Q: What does DFT (r2SCAN) give for SrCa2IrO5 (Immm, no. 71)?
A: The band-gap shift per unit pressure is -6.8 meV/GPa, the calculated band gap volume deformation potential is 0.94 eV, the calculated direct band gap deformation potential ∂Eg,dir/∂ln V is 0.76 eV, the volume dependence of the magnetic moment, ∂ln m/∂ln V is 1.72 and the bulk modulus B is 138 GPa.

Q: What does r2SCAN+rVV10 give for C12H12BN8O4PbRe (P-1, no. 2)?
A: The band-gap shift per unit pressure is -185 meV/GPa, the calculated band gap volume deformation potential is 2.74 eV, the calculated direct band gap deformation potential ∂Eg,dir/∂ln V is 2.74 eV and the bulk modulus B is 14.8 GPa.

Q: What does r2SCAN+U give for Ti3NbO8 (C2/m, no. 12)?
A: The band-gap shift per unit pressure is -12.4 meV/GPa, the calculated band gap volume deformation potential is 2.79 eV, the calculated direct band gap deformation potential ∂Eg,dir/∂ln V is 2.76 eV, the volume dependence of the magnetic moment, ∂ln m/∂ln V is 0.92 and the bulk modulus B is 224 GPa.

Q: What does r2SCAN+rVV10 give for Sr2ZrSe4 (Pbam)?
A: The band-gap shift per unit pressure is -43.5 meV/GPa, the calculated band gap volume deformation potential is 2.16 eV, the calculated direct band gap deformation potential ∂Eg,dir/∂ln V is 2.16 eV and the bulk modulus B is 49.7 GPa.

Q: What does r2SCAN+rVV10 give for AgGaGeTe4 (I-4, no. 82)?
A: The band-gap shift per unit pressure is -101 meV/GPa, the calculated band gap volume deformation potential is 3.42 eV, the calculated direct band gap deformation potential ∂Eg,dir/∂ln V is -1.26 eV and the bulk modulus B is 33.7 GPa.

Task: estimate the r2SCAN+U result for Ni2HfSnO6 (R3, no. 146).
Answer: band-gap shift per unit pressure 18.7 meV/GPa, calculated band gap volume deformation potential -3.66 eV, calculated direct band gap deformation potential ∂Eg,dir/∂ln V -3.89 eV, volume dependence of the magnetic moment, ∂ln m/∂ln V 0.10 and bulk modulus B 195 GPa

Q: What does r2SCAN+rVV10 give for gallium(II) sulfide (R-3m, no. 166)?
A: The band-gap shift per unit pressure is -173 meV/GPa, the calculated band gap volume deformation potential is 5.17 eV, the calculated direct band gap deformation potential ∂Eg,dir/∂ln V is 0.49 eV and the bulk modulus B is 29.8 GPa.
As measured, GaS (P63/mmc) has a bulk modulus of 37 GPa.

Task: estimate the r2SCAN+rVV10 result for Hg2ReO5 (P-1).
Answer: band-gap shift per unit pressure -97.3 meV/GPa, calculated band gap volume deformation potential 3.07 eV, calculated direct band gap deformation potential ∂Eg,dir/∂ln V 2.12 eV and bulk modulus B 31.5 GPa

Q: What does DFT (r2SCAN) give for praseodymium oxysulfide (P-3m1, no. 164) (remark: 4f levels left out)?
A: The band-gap shift per unit pressure is 20.0 meV/GPa, the calculated band gap volume deformation potential is -2.23 eV, the calculated direct band gap deformation potential ∂Eg,dir/∂ln V is -3.54 eV and the bulk modulus B is 112 GPa.

Task: estimate the r2SCAN+U result for Li2Ti2(PO4)3 (Pbcn, no. 60).
Answer: band-gap shift per unit pressure 1.1 meV/GPa, calculated band gap volume deformation potential -0.14 eV, calculated direct band gap deformation potential ∂Eg,dir/∂ln V -0.14 eV, volume dependence of the magnetic moment, ∂ln m/∂ln V 0.40 and bulk modulus B 121 GPa

Task: estimate the r2SCAN+U result for CoReO4 (Cmmm, no. 65).
Answer: band-gap shift per unit pressure -8.9 meV/GPa, calculated band gap volume deformation potential 1.56 eV, volume dependence of the magnetic moment, ∂ln m/∂ln V 0.25 and bulk modulus B 175 GPa

Q: What does r2SCAN+rVV10 give for ZnBeTe2 (P-4m2)?
A: The band-gap shift per unit pressure is -33.3 meV/GPa, the calculated band gap volume deformation potential is 1.88 eV, the calculated direct band gap deformation potential ∂Eg,dir/∂ln V is 1.70 eV and the bulk modulus B is 56.5 GPa.

Q: What does r2SCAN+rVV10 give for Te2SeO7 (Pmn21, no. 31)?
A: The band-gap shift per unit pressure is 47.0 meV/GPa, the calculated band gap volume deformation potential is -1.61 eV, the calculated direct band gap deformation potential ∂Eg,dir/∂ln V is -2.39 eV and the bulk modulus B is 34.3 GPa.

Q: What does r2SCAN+rVV10 give for K2AgSbS4 (Pnn2, no. 34)?
A: The band-gap shift per unit pressure is 9.2 meV/GPa, the calculated band gap volume deformation potential is -0.24 eV, the calculated direct band gap deformation potential ∂Eg,dir/∂ln V is -0.16 eV and the bulk modulus B is 25.6 GPa.

Q: What does DFT (r2SCAN) give for Ba3InB9O18 (P63/m)?
A: The band-gap shift per unit pressure is 70.1 meV/GPa, the calculated band gap volume deformation potential is -3.79 eV, the calculated direct band gap deformation potential ∂Eg,dir/∂ln V is -3.63 eV and the bulk modulus B is 54.1 GPa.

Task: estimate the r2SCAN+rVV10 result for C15H10CdO6 (P2/c, no. 13).
Answer: band-gap shift per unit pressure -231 meV/GPa, calculated band gap volume deformation potential 3.55 eV, calculated direct band gap deformation potential ∂Eg,dir/∂ln V 3.55 eV and bulk modulus B 15.4 GPa

Q: What does DFT (r2SCAN) give for MgCr3VS8 (R3m, no. 160)?
A: The band-gap shift per unit pressure is 17.2 meV/GPa, the calculated band gap volume deformation potential is -1.13 eV, the calculated direct band gap deformation potential ∂Eg,dir/∂ln V is -0.47 eV, the volume dependence of the magnetic moment, ∂ln m/∂ln V is 0.22 and the bulk modulus B is 65.9 GPa.

Task: estimate the r2SCAN+rVV10 result for MgRu2O8 (P1, no. 1).
Answer: band-gap shift per unit pressure -18.9 meV/GPa, calculated band gap volume deformation potential 0.23 eV, calculated direct band gap deformation potential ∂Eg,dir/∂ln V -0.57 eV, volume dependence of the magnetic moment, ∂ln m/∂ln V -0.01 and bulk modulus B 12.2 GPa

Q: What does r2SCAN+U give for Ca2CrNb2O8 (P-1, no. 2)?
A: The band-gap shift per unit pressure is -114 meV/GPa, the calculated band gap volume deformation potential is 9.32 eV, the calculated direct band gap deformation potential ∂Eg,dir/∂ln V is 9.32 eV, the volume dependence of the magnetic moment, ∂ln m/∂ln V is 0.22 and the bulk modulus B is 81.8 GPa.

Q: What does r2SCAN+rVV10 give for PdGa2I8 (C2/m, no. 12)?
A: The band-gap shift per unit pressure is -291 meV/GPa, the calculated band gap volume deformation potential is 2.75 eV, the calculated direct band gap deformation potential ∂Eg,dir/∂ln V is 1.63 eV and the bulk modulus B is 9.5 GPa.

Task: estimate the DFT (r2SCAN) result for BaRhV2O8 (P-3, no. 147).
Answer: band-gap shift per unit pressure 29.5 meV/GPa, calculated band gap volume deformation potential -1.06 eV, calculated direct band gap deformation potential ∂Eg,dir/∂ln V -1.18 eV, volume dependence of the magnetic moment, ∂ln m/∂ln V 0.27 and bulk modulus B 35.8 GPa

Task: estimate the r2SCAN+rVV10 result for ordered Na0.5Li0.5BNH5 (P-1, no. 2).
Answer: band-gap shift per unit pressure 63.2 meV/GPa, calculated band gap volume deformation potential -0.97 eV and bulk modulus B 15.3 GPa

Task: estimate the DFT (r2SCAN) result for marrite (AgPbAsS3).
Answer: band-gap shift per unit pressure 12.4 meV/GPa, calculated band gap volume deformation potential -0.38 eV, calculated direct band gap deformation potential ∂Eg,dir/∂ln V -0.49 eV and bulk modulus B 30.8 GPa

Q: What does DFT (r2SCAN) give for CsDy2Cu3S5 (Cmcm) (remark: 4f levels left out)?
A: The band-gap shift per unit pressure is -14.6 meV/GPa, the calculated band gap volume deformation potential is 0.80 eV, the calculated direct band gap deformation potential ∂Eg,dir/∂ln V is 0.80 eV and the bulk modulus B is 55.1 GPa.

Q: What does DFT (r2SCAN) give for CuSc5Se8 (F-43m)?
A: The band-gap shift per unit pressure is -11.9 meV/GPa, the calculated band gap volume deformation potential is 0.79 eV, the calculated direct band gap deformation potential ∂Eg,dir/∂ln V is 0.79 eV and the bulk modulus B is 66.9 GPa.

Task: estimate the r2SCAN+rVV10 result for bismuth oxyfluoride (Pnma, no. 62).
Answer: band-gap shift per unit pressure -19.0 meV/GPa, calculated band gap volume deformation potential 1.49 eV, calculated direct band gap deformation potential ∂Eg,dir/∂ln V 0.62 eV and bulk modulus B 78.3 GPa

Task: estimate the r2SCAN+rVV10 result for Na2H2P2O6·6H2O (C2/c, no. 15).
Answer: band-gap shift per unit pressure 109 meV/GPa, calculated band gap volume deformation potential -3.63 eV, calculated direct band gap deformation potential ∂Eg,dir/∂ln V -3.64 eV and bulk modulus B 33.4 GPa

Q: What does DFT (r2SCAN) give for magnesium tantalate (Pbcn, no. 60)?
A: The band-gap shift per unit pressure is 6.9 meV/GPa, the calculated band gap volume deformation potential is -1.06 eV, the calculated direct band gap deformation potential ∂Eg,dir/∂ln V is -0.84 eV and the bulk modulus B is 155 GPa.
Measurements on MgTa2O6 (P42/mnm) find a bulk modulus of 205.8 GPa (powder, high-pressure synchrotron X-ray diffraction).

Task: estimate the r2SCAN+U+rVV10 result for Cs8Ni3O8 (C2/m, no. 12).
Answer: band-gap shift per unit pressure -21.6 meV/GPa, calculated band gap volume deformation potential 0.47 eV, calculated direct band gap deformation potential ∂Eg,dir/∂ln V 0.44 eV, volume dependence of the magnetic moment, ∂ln m/∂ln V 0.06 and bulk modulus B 21.9 GPa

Q: What does r2SCAN+rVV10 give for K3Re2OBr10 (I422, no. 97)?
A: The band-gap shift per unit pressure is -21.4 meV/GPa, the calculated band gap volume deformation potential is 0.43 eV, the calculated direct band gap deformation potential ∂Eg,dir/∂ln V is 0.18 eV, the volume dependence of the magnetic moment, ∂ln m/∂ln V is 0.33 and the bulk modulus B is 19.9 GPa.

Q: What does r2SCAN+U give for Ni2O(SO4) (C2/m)?
A: The band-gap shift per unit pressure is -14.0 meV/GPa, the calculated band gap volume deformation potential is 0.85 eV, the calculated direct band gap deformation potential ∂Eg,dir/∂ln V is 0.88 eV, the volume dependence of the magnetic moment, ∂ln m/∂ln V is 0.00 and the bulk modulus B is 61.1 GPa.

Q: What does DFT (r2SCAN) give for xenotime-type lanthanum phosphate?
A: The band-gap shift per unit pressure is 51.3 meV/GPa, the calculated band gap volume deformation potential is -6.05 eV, the calculated direct band gap deformation potential ∂Eg,dir/∂ln V is -6.05 eV and the bulk modulus B is 118 GPa.
Experimentally, LaPO4 (P21/c) has a bulk modulus of 125 GPa (single crystal, high-pressure single-crystal X-ray diffraction).